In the lab, SnTe (Fm-3m) shows a volume of 31.11 Å³/atom (diffraction). Calculations on SnTe (space group P6_3/mmc) (B4-type starting model) with PET-OMAD-S (machine-learned potential) yield a cell volume per atom of 39 Å^3/atom. When Mg2SiO4 (Pnma) is measured, the volume is 10.37 Å³/atom (diffraction). With PBE, we obtain for Mg2SiO4 (space group I-42d) a cell volume per atom of 12 Å^3/atom. With PBEsol, we obtain for MnCo3 (space group R-3m) a cell volume per atom of 11 Å^3/atom. Experiment gives NiAl (Pm-3m) a volume of 11.96 Å³/atom (diffraction). With r²SCAN, we obtain for B2 NiAl (space group Pm-3m) a cell volume per atom of 12 Å^3/atom. With PBE, we obtain for Ba2ZrTiO6 (space group P4/mmm) (under uniaxial strain of +2% in the [110] direction) a cell volume per atom of 14 Å^3/atom. Experiment gives Cu3PS4 (Pmn21) a volume of 17.52 Å³/atom (diffraction). Calculations on enargite-type Cu3PS4 with PBEsol yield a cell volume per atom of 17 Å^3/atom. Experimentally, CuI (F-43m) has a volume of 27.74 Å³/atom (diffraction). Calculations on gamma-CuI (space group F-43m) with PBE (remark: doubtful) yield a cell volume per atom of 29 Å^3/atom. With PBEsol, we obtain for In3AlAs4 (space group Pmm2) a cell volume per atom of 27 Å^3/atom. With LAK, we obtain for YGaAl2N4 (space group C2/m) (under uniaxial strain of -0.5% in the [100] direction) (remark: doubtful: it relaxed to a cell whose proportions differ from the given one's by over 8%) a cell volume per atom of 11 Å^3/atom. Measurements on WO3 (P4/nmm) find a volume of 13.83 Å³/atom (diffraction). Calculations on WO3 (space group P4/nmm) with LAK yield a cell volume per atom of 14 Å^3/atom. Calculations on famatinite-type Cu3AsSe4 with LDA yield a cell volume per atom of 20 Å^3/atom. With PBEsol, we obtain for wurtzite SiGe (space group P6_3mc) a cell volume per atom of 21 Å^3/atom.